DFT results

crystal & symmetry & case & method & remark & volume [Å³/atom] & experiment \\
\hline
Mg4Sc5Ni & P4/mmm & +2% strain applied along the [001] axis & DFT (LDA) & - & 20.5 & - \\
LaIrPb2 & Cmcm & - & DFT (r2SCAN) & - & 27.1 & - \\
Fe2Ga2Te5 & P-3m1 & - & rVV10 & not the ground state & 27.7 & - \\
Ti6ZnSn & P4/mmm & - & DFT (PBEsol) & - & 16.4 & - \\
BaZrN2 & R-3m & +1.6% biaxial strain in the (10-10) plane & DFT (r2SCAN) & - & 16.3 & - \\
Pb2Cd2S3Te & R3m & - & SevenNet-l3i5 (machine-learned potential) & - & 32.8 & - \\
Hg3Zn5S5Se3 & P3m1 & (0001)-plane biaxial strain: +0.5% & DFT (PBEsol) & - & 22.8 & - \\
lanthanum diphosphide (LaP2) & Fm-3m & - & AM05 & - & 25.2 & LaP2 (Cc): volume = 22.77 Å³/atom (diffraction) \\
Ni6CoAl & P4/mmm & - & SevenNet-l3i5 (machine-learned potential) & - & 11.0 & - \\
AgCuHgSnTe4 & I-4 & - & DFT (r2SCAN) & - & 32.0 & - \\
gamma-titanium aluminide & - & - & DFT (r2SCAN) & - & 16.1 & - \\
PbGe3 & P-4m2 & (110)-plane biaxial strain: -0.5% & WC & - & 26.9 & - \\
ScGaSi2 & P-3m1 & - & DFT (PBEsol) & - & 17.3 & - \\
Ni2Se & Cmcm & -2% strain applied along the [001] axis & rVV10 & - & 15.9 & - \\
MnGa2Al6 & P-62c & - & BEEF-vdW & - & 15.7 & - \\
Ba2PtNiS6 & Fm-3m & - & DFT (PBEsol) & - & 20.5 & - \\
BaYb2NiO5 & Immm & +1.5% strain applied along the [001] axis & DFT (PBEsol) & doubtful & 12.8 & unstrained BaYb2NiO5 (Immm): volume = 13.11 Å³/atom (diffraction) \\
Fe2AgGa3 & P4/mmm & spin-paired calculation & hybrid DFT (HSE06) & - & 13.3 & - \\
bismuth(III) selenide (Bi2Se3) & C2/m & - & GFN1-xTB (tight binding) & - & 24.8 & Bi2Se3 (R-3m): volume = 28.38 Å³/atom (diffraction) \\
NbCoCu4 & F-43m & - & hybrid DFT (HSE06) & - & 12.4 & - \\
P13C2 & R-3m & - & DFT (PBEsol) & - & 16.3 & - \\
Cs2Rh2NiS4 & Cmme & (001)-plane biaxial strain: -0.8% & PET-OMAD-S (machine-learned potential) & - & 23.9 & - \\
C22H18B2 & P21/c & at 2 GPa & rVV10 & - & 8.2 & C22H18B2 (P21/c) at ambient pressure: volume = 9.31 Å³/atom (108 K, diffraction) \\
kesterite-type CZTS & - & -1.2% strain applied along the [110] axis & DFT (r2SCAN) & - & 19.7 & unstrained Cu2ZnSnS4 (I-4): volume = 20.02 Å³/atom (293 K, diffraction) \\